## La3In2Ge (space group P-3m1)
HSE06 hybrid DFT results
atomic volume: 29.1 Å³ per atom

## MgRuGa (space group I4mm)
HSE06 hybrid DFT results
atomic volume: 15.3 Å³ per atom

## Pb₄SnS₄Se (space group R3̄m)
GAM results
atomic volume: 29.1 Å³ per atom

## β-cristobalite silica (space group I4̄2d)
BKS (force field) results
remark: doubtful
atomic volume: 16.9 Å³ per atom
measured: SiO2 (P3121): volume = 12.58 Å³/atom (diffraction)

## cadmium orthosilicate (space group C2/m)
SevenNet-l3i5+D3(BJ) (machine-learned potential) results
atomic volume: 10.9 Å³ per atom

## Pb₃Zn₂SeSTe₃ (space group Cm)
r2SCAN meta-GGA results
atomic volume: 32.2 Å³ per atom

## HgNO2 (space group P21/c), at 6 GPa
PET-MAD-S 1.6+D3(BJ) (machine-learned potential) results
atomic volume: 12.7 Å³ per atom

## LaLuNb2O8 (space group Cm), -1% biaxial strain in the (001) plane
r2SCAN+rVV10 results
atomic volume: 13.0 Å³ per atom

## MgTe (space group F-43m)
OFR2 results
atomic volume: 32.9 Å³ per atom
measured: MgTe (P63mc): volume = 32.42 Å³/atom (diffraction)

## cubic thallium hexafluorosilicate
GGA-PBEsol results
atomic volume: 16.5 Å³ per atom

## kesterite Cu₂ZnGeTe₄, +1% uniaxial strain along [100]
r2SCAN+D3(BJ)-ATM results
atomic volume: 26.9 Å³ per atom

## Ag₆Zn (space group C2/m)
HSE06 hybrid DFT results
atomic volume: 17.3 Å³ per atom